Calculated properties

Measurements on Fe0.5Cu0.5 (alloy, Fm-3m) find an ordered moment of 2.35 μB (for Fe, low-temperature saturation magnetization).
Q: What does PBEsol give for FeCu (P4/mmm)?
A: The elastic constant C12 is 53.73 GPa, the elastic constant C13 is 158.8 GPa, the elastic constant C33 is 239.5 GPa, the elastic constant C44 is 109.3 GPa, the maximum site-projected spin moment is 2.437 μB and the orbital moment m_orb of the most strongly magnetic element is 0.055 μB.

Measurements on GeMn3 (P63/mmc) find an ordered moment of 2.2 μB (for Mn, give or take 0.1, at 10 K, by polarised neutron diffraction, on a single crystal).
Task: estimate the PBEsol result for GeMn3 (Pm-3m, #221).
Answer: elastic constant C12 202.4 GPa, elastic constant C44 140.4 GPa, maximum site-projected spin moment 1.678 μB and Poisson's ratio (Voigt–Reuss–Hill average) 0.357